Simulation summary

At the DFT (PBE) level, VWO₄ (Cmmm) (+2.4% [100] uniaxial strain) shows a theoretical energy band gap of 0.00 eV. According to PW91, Sc₂BiTiO₆ (R32) has a heat of formation of -2.72 eV atom⁻¹. According to revTPSS, WGa₃Al₃O₁₂ (R3) (remark: doubtful) has an electron effective mass of 5.13 m₀. According to DFT (PBE), AlGa₄P₅ (R3m) has a harmonic average of the effective mass of holes over crystal directions of 0.225 m₀. According to DFT (PBEsol), a sheet of VTe2 (+2% biaxial strain in its plane) has an electronic density of states near the Fermi level (within about 0.2 eV) of 0.610 states/eV per atom, a spin polarisation near the Fermi level of -14.61 %, a largest local magnetic moment (spin contribution) of 0.761 μB and an average in-plane stress (tensile positive) of 1.272 N/m. According to LAK, Al₃SbAs₂ (Imm2) has a theoretical energy band gap of 1.64 eV. According to r²SCAN+D3(BJ), Mo₂W₂S₅Se₃ (P3m1) has a lowest zone-center optical phonon frequency (negative if imaginary) of 18.02 cm^-1. At the revPBE level, a sheet of Al5InTe3Se3 (remark: doubtful) shows an EA of 3.49 eV. Experiment gives In6Au4Rb (P-6m2) a volume of 23.05 Å³/atom (293 K, diffraction). According to PET-OMat-S (machine-learned potential), In₆Au₄Rb (P6̄m2) has an average volume per atom of 24.6 Å3/atom. According to HSE06@PBE, a sheet of Bi₂Te₂Se (under an in-plane biaxial strain of -1%) has a theoretical lowest direct bandgap of 1.728 eV. According to DFT (PBE), NiCoLa₂ (R3m) (at 6 GPa) has a lattice parameter a of 3.959 Å, a unit-cell parameter c of 19.76 Å, a density of 7.346 g/cm3, an average nearest-neighbor distance of 2.611 Å, a minimum first-shell distance around Ni of 2.285 Å and a maximum distance from Ni to its first-shell neighbors of 2.285 Å. At the optB88-vdW level, Zr2CN (R-3m) (remark: doubtful: it includes the strain energy of another functional's geometry) shows a heat of formation of -1.55 eV atom⁻¹. According to PET-OMat-S (machine-learned potential), MnNbSi (P6̄2m) (under biaxial strain of +3% in the (0001) plane, other dimensions fixed) has an E_strain of 28.28 meV per atom and an average in-plane normal stress (+ tensile, − compressive) of 10.05 GPa. According to DFT (PBEsol), Ti₂LaKO₆ (Amm2) ((001) biaxial strain, ε = +1%) has an E_strain of 2.724 meV per atom and an average in-plane normal stress (+ tensile, − compressive) of 3.660 GPa. At the DFT (PBE) level, Sn₂Hg₂Li₂Sb₃As (Fmm2) shows a density of 6.182 g/cm3, an average nearest-neighbor distance of 2.781 Å, a lattice parameter a of 9.119 Å, a lattice constant b of 10.47 Å, a unit-cell parameter c of 12.30 Å and an average of the 6 shortest interatomic distances from the Hg site of 2.959 Å. According to HSE06@PBE, Al₄Se₃S (P3m1) has a theoretical lowest direct bandgap of 3.085 eV. In experiments on MgS (B1, Fm-3m), the refractive index is 2.271 (at 589 nm). In experiments on MgS (rock salt, Fm-3m), the electronic permittivity is 5.1. According to DFT (PBEsol), MgS (F-43m) has a relative permittivity εr (electronic contribution, averaged over directions) of 4.149, a static refractive index n(0) averaged over directions of 2.037 and a birefringence (ne − no) of 0.000. At the PET-OMAD-S+D3(BJ) (machine-learned potential) level, ε-InSe ((0001) biaxial strain, ε = -3%) shows an average volume per atom of 26.2 Å3/atom. According to DFT (PBE), L12 AuAg3 (Pm-3m) (on the lattice of MgAg3) has a lowest zone-center optical phonon frequency (negative if imaginary) of 89.69 cm^-1. Measurements on unstrained Se (P3221) find a smallest direct gap of 1.95 eV (at an unstated temperature). According to vdW-DF-cx, trigonal Se (P3₂21) ((101̄0) biaxial strain, ε = -1.2%) has a theoretical lowest direct bandgap of 0.484 eV. In experiments on WO3 (P21/c), the volume is 13.24 Å³/atom (diffraction). At the PET-OMAD-S (machine-learned potential) level, WO3 (Pm-3m) shows an average volume per atom of 13.8 Å3/atom. At the DFT (PBE) level, Co₆HfGe₆ (P6/mmm) (under biaxial strain of +2.4% in the (0001) plane, other dimensions fixed) shows an electronic density of states near the Fermi level (within about 0.4 eV) of 0.729 states/eV per atom. According to MACE-MPA-0 (machine-learned potential), Hg₂Mn₂S₃Se (R3m) (remark: not the ground state) has a lowest zone-center optical phonon frequency (negative if imaginary) of 21.08 cm^-1. As measured, FeSe2 (Pnnm) has a band gap of 0.9 eV. According to B3LYP, marcasite-type FeSe2 (Pnnm) has a theoretical energy band gap of 1.93 eV.